Simulation summary

Within r²SCAN, YNi2Ge2 (P4/nmm, No. 129) is found to have a volumetric mass density of 7.415 g/cm³, a mean nearest-neighbour distance of 2.502 Å, an a of 4.047 Å, a lattice constant c of 9.616 Å and an average first-shell bond length around the Ni site of 2.366 Å. Within GGA-PBEsol, CSe2 (Cmce) (at 3 GPa) (remark: doubtful: it includes the strain energy of another functional's geometry) is found to have a relative enthalpy ΔH vs. the P42/mnm polymorph of -40.17 meV per atom. Within GGA-PBEsol, MnNi2In3 (P4/mmm, No. 123) (under an applied pressure of 1.5 GPa) is found to have an a of 3.048 Å, a lattice constant c of 9.879 Å, a volumetric mass density of 9.353 g/cm³, a mean nearest-neighbour distance of 2.692 Å, a shortest In–X distance (X in the first shell) of 2.669 Å and a d_max from In to its first coordination shell of 3.164 Å. Within GGA-PBEsol, CsBe4As3 (P4/mmm, No. 123) is found to have a formation enthalpy of -0.26 eV/atom. CaTiCl6 (R-3) was studied in DFT-LDA, where its single-crystal elastic constant C13 equals 22.25 GPa, its single-crystal elastic constant C33 equals 50.13 GPa, its single-crystal elastic constant C44 equals 22.18 GPa, its Hill-averaged Poisson ratio equals 0.283, its speed of sound (longitudinal, polycrystalline) equals 4.282 km/s and its polycrystalline shear wave velocity equals 2.356 km/s. Ag3NbSe2Te2 (Fmm2, No. 42) was studied in HISS (remark: doubtful), where its hole conductivity effective mass (directional harmonic mean) equals 0.516 m_0. ScMnC2 (P4/nmm, No. 129) was studied in r²SCAN (remark: doubtful), where its volume per atom equals 10.6 Å3/atom. Within HSE, monoclinic copper germanium sulphide (Cc, No. 9) is found to have a theoretical VBM–CBM gap of 1.25 eV. Measurements on it find a band gap of 1.59 eV (exciton photoluminescence). Within r²SCAN, Nb8Rh (Fmmm, No. 69) is found to have a bulk modulus B of 189 GPa. Cs4CdSc2Cl12 (R-3m, No. 166) was studied in HSE (remark: doubtful), where its me* equals 2.05 m_0. Within r²SCAN, PuRhAl (P-62m, No. 189) (remark: not the ground state) is found to have a volume per atom of 19.1 Å3/atom. Within HSE06+BSE, MgZnSSe (P63mc, No. 186) is found to have an optical transition energy (median) of 5.850 eV. Within MACE-MPA-0 (machine-learned potential), TiCo6Ge6 (P6/mmm) (-1% uniaxial strain along [11-20]) is found to have a volume per atom of 13.1 Å3/atom. Within GGA-PBEsol, CaMgTi4O10 (Amm2, No. 38) (-1% strain applied along the [001] axis) (remark: doubtful) is found to have a me* of 1.23 m_0. Sc5PdAl4 (P4/mmm, No. 123) was studied in GGA-PBEsol, where its wavenumber of the lowest-lying optical phonon at the Brillouin zone centre (negative if imaginary) equals 78.10 cm^-1. MnP-type palladium monogermanide (Pnma, No. 62) was studied in r²SCAN, where its electronic DOS in a window of about ±0.2 eV centered on the Fermi energy equals 0.230 states/eV per atom, its G_VRH equals 52.04 GPa, its Young's modulus E in the Hill approximation equals 138.6 GPa, its Hill-averaged Poisson ratio equals 0.331, its speed of sound (longitudinal, polycrystalline) equals 4.733 km/s and its polycrystalline shear wave velocity equals 2.377 km/s. C18H12F4 (P-1, No. 2) (+1% strain applied along the [010] axis) was studied in rVV10 (remark: doubtful: the cell isn't fully relaxed), where its theoretical lowest direct bandgap equals 1.423 eV. Cs2BaClI3 (Immm, No. 71) was studied in r²SCAN, where its volume per atom equals 56.3 Å3/atom. Within GGA-PBEsol, CsRbZnH4 (Cmcm, No. 63) is found to have a wavenumber of the lowest-lying optical phonon at the Brillouin zone centre (negative if imaginary) of -272.8 cm^-1. Within rMS-RPBEl, GaIn4AsBi4 (R3m, No. 160) is found to have an electronic DOS in a window of about ±0.2 eV centered on the Fermi energy of 0.149 states/eV per atom. Within HSE, CaScAl6 (P4/mmm) (+3% biaxial strain in the (001) plane) is found to have an electronic DOS in a window of about ±0.2 eV centered on the Fermi energy of 0.295 states/eV per atom. Within HSE, monoclinic disilver carbonate (+2% uniaxial deformation along [001], cell otherwise fixed) is found to have a theoretical lowest direct bandgap of 2.868 eV. Si3GeC2 (Cmc21, No. 36) (+0.5% strain applied along the [100] axis) was studied in GLLB-SC, where its hole conductivity effective mass (directional harmonic mean) equals 0.640 m_0. C5H6IN3O2 (P212121) (at 0.5 GPa) was studied in HSE06+D3(BJ), where its theoretical VBM–CBM gap equals 2.57 eV. Measurements on C5H6IN3O2 (P212121) at ambient pressure find an optical gap of 2.53 eV (UV-Vis transmission cutoff).